SrAu2Ge2 (I4/mmm) / optPBE-vdW / density of states within about 0.2 eV of the Fermi level 0.490 states/eV per atom
CdHg2S2Se (Cmc21) / Stillinger-Weber (force field) / lowest optical phonon at the zone centre (negative if imaginary) 59.59 cm⁻¹
Hf1 N1 Nb1 Si1 (R3m) / HSE06 / density of states within about 0.2 eV of the Fermi level 0.198 states/eV per atom / mean Fermi velocity 4.602 10⁵ m/s
GaAlS3 (R3c) / MS-PBEl / hole mass (harmonic mean over directions) 0.644 m_e
C2 Mo1 V1 (R3m) / HSE06 / lowest optical phonon at the zone centre (negative if imaginary) 222.5 cm⁻¹
Cd1 Cu2 Ge1 Se3 Te1 (Cm) / evGW@r2SCAN / calculated band gap 0.29 eV
As1 B1 Ga1 N1 (P-6m2), -1% biaxial strain in the (0001) plane / r2SCAN+D3(BJ) / volume 15.8 Å³/atom
In3 Nb1 (Fmmm) / HSE12s / volume 20.6 Å³/atom
Cu1 Sn4 (Ccce), +1% uniaxial strain along [010] / r²SCAN (remark: without LO-TO splitting) / top optical phonon 148 cm-1
Cl4 O1 W1 (I4), +0.5% biaxial strain in the (001) plane / HSEsol / calculated smallest direct gap 2.960 eV
PtMn (P4/mmm), -0.8% uniaxial strain along [001] / GGA-PBEsol / calculated band gap 0.00 eV; vs lab value: unstrained PtMn (P4/mmm): band gap = 0 eV (metallic, no gap)
Hf2 P1 Si1 Te2 (P-4m2) / r2SCAN+D3(BJ) / lattice constant a 3.636 Å / lattice constant c 10.00 Å / density 8.431 g/cm³ / mean distance to the nearest neighbour 2.737 Å / mean distance from P to its 8 nearest neighbours 2.637 Å